{"compound": "L21 Ni2MnGa", "method": "PBEsol", "V/N [Å³/atom]": 11.6}
{"compound": "MgGd6Si2S14", "space_group": "P3", "method": "PBE+U", "V/N [Å³/atom]": 21.5}
{"compound": "Cd1 O2 Zn1", "space_group": "P-4m2", "system": "-2.4% biaxial strain in the (001) plane", "method": "PBEsol", "V/N [Å³/atom]": 13.7}
{"compound": "C6 Hf5 Nb1", "space_group": "C2/m", "method": "r²SCAN", "V/N [Å³/atom]": 12.2}
{"compound": "C7 Nb5 Ta2", "space_group": "C2/m", "system": "C2/m order with 38% unlike pairs", "method": "PBEsol", "V/N [Å³/atom]": 11.0}
{"compound": "C6 Nb5 Ta1", "space_group": "P-6", "system": "+1% biaxial strain in the (0001) plane", "method": "SevenNet-0 (machine-learned potential)", "V/N [Å³/atom]": 12.5}
{"compound": "Cd1 S3 Se3 Sn3 Zn2", "space_group": "P31m", "method": "PET-OMAD-S (machine-learned potential)", "V/N [Å³/atom]": 27.9}
{"compound": "CdGa2Bi2", "space_group": "Cmmm", "method": "PBE+D3(BJ)", "V/N [Å³/atom]": 26.2}
{"compound": "Hg1 S4 Zn3", "space_group": "P3m1", "system": "+0.75% biaxial strain in the (0001) plane", "method": "Stillinger-Weber (force field)", "V/N [Å³/atom]": 21.2}
{"compound": "Bi8 S1 Se3", "space_group": "P3m1", "method": "PBE+D3(BJ)", "V/N [Å³/atom]": 29.8}
{"compound": "BeCdNBr", "space_group": "P3m1", "system": "at 5 GPa", "method": "PW91", "V/N [Å³/atom]": 17.6}
{"compound": "CoRu2Si6", "space_group": "P-3m1", "method": "SevenNet-l3i5 (machine-learned potential)", "V/N [Å³/atom]": 14.1}
{"compound": "Hf2 Mo1 Si4 Ti1", "space_group": "Pmmm", "system": "at 12 GPa", "method": "MACE-MPA-0 (machine-learned potential)", "V/N [Å³/atom]": 14.8}
{"compound": "vacancy-ordered double perovskite Cs2SnI6", "method": "PBEsol+D3", "V/N [Å³/atom]": 40.8, "measured": "volume = 43.67 Å³/atom (293 K, diffraction)"}
{"compound": "Ir1 O4 Rh1", "space_group": "Cmmm", "system": "-0.8% uniaxial strain along [001]", "method": "PBEsol", "V/N [Å³/atom]": 10.4}
{"compound": "kyawthuite (BiSbO4)", "system": "+1% biaxial strain in the (001) plane", "method": "PET-OMat-S (machine-learned potential)", "V/N [Å³/atom]": 13.9, "measured": "unstrained BiSbO4 (C2/c): volume = 12.86 Å³/atom (293 K, diffraction)"}